DFT results

| crystal | symmetry | system | theory | remark | result | observed |
|---|---|---|---|---|---|---|
| Cs$_4$CdNi$_3$F$_{12}$ | R-3m | - | PBE+U | - | volume 17 Å^3/atom | volume = 16.70 Å³/atom (diffraction) |
| Tl$_2$FBr | P4/mmm | - | HSEsol | - | computed VBM–CBM gap 1.9 eV | - |
| Zr2HfO6 | P-3m1 | - | DFT-HSE06 | - | computed lowest direct band-gap energy E$_{dir}$ 5.250 eV | - |
| BaAl$_2$HfO$_6$ | P4/mmm | - | PET-OMat-S (machine-learned potential) | without LO-TO splitting | highest-frequency Γ mode without LO–TO splitting 858 cm^-1 | - |
| GaFe$_3$O$_6$ | R3 | - | SevenNet-0 (machine-learned potential) | - | lowest optical phonon frequency at Γ (imaginary shown as negative) 137.2 cm^-1 | - |
| Y$_2$MgP$_2$Br$_2$ | R3m | - | DFT (LDA) | - | volume 27 Å^3/atom | - |
| KMnP$_2$S$_7$ | C2 | - | DFT-PBE | - | DOS near E$_F$ (about ±0.4 eV) 0.174 states/eV per atom; highest spin moment of any atom 3.462 μB | - |
| Ga | Cmce | -3.6% biaxial strain in the (001) plane | RPBE | without LO-TO splitting | highest-frequency Γ mode without LO–TO splitting 230 cm^-1 | unstrained Ga (Cmce): highest zone-centre phonon = 246 cm⁻¹ (Raman scattering) |
| ordered W$_{0.5}$Mo$_{0.5}$Se$_2$ | P-6m2 | - | rev-vdW-DF2 | - | formation enthalpy -0.6 eV atom⁻¹ | - |
| ordered In$_{0.5}$Ga$_{0.5}$N | Cm | +0.5% uniaxial strain along [010] | PET-OMat-S (machine-learned potential) | - | volume 14 Å^3/atom | - |
| BaPbPI | Pmm2 | at 1 GPa | DFT-PBE | - | distance from phosphorus to the furthest atom in its first coordination sphere 3.057 Å; relative volume change -5.782 % | - |
| Ag | Fm-3m | - | DFT (LDA) | - | DOS near E$_F$ (about ±0.2 eV) 0.251 states/eV per atom; mean carrier speed at the Fermi energy 14.69 10⁵ m/s; shear modulus (VRH average) 36.89 GPa; Young's modulus (Voigt–Reuss–Hill average) 101.5 GPa; C$_{11}$ 158.4 GPa; C$_{12}$ 125.4 GPa | shear modulus = 30.3 GPa (293 K, isotropic aggregate), Young's modulus = 79 GPa (polycrystal, 291 K, worked, static or longitudinal vibrations), C11 = 124 GPa (single crystal, 300 K), C12 = 93 GPa (cubic, single crystal, 298 K, adiabatic) |